{"compound": "zinc-blende magnesium telluride", "method": "PBEsol", "average volume per atom [Å^3/atom]": 33.4, "measured": "MgTe (P63mc): volume 32.42 Å³/atom (diffraction)"}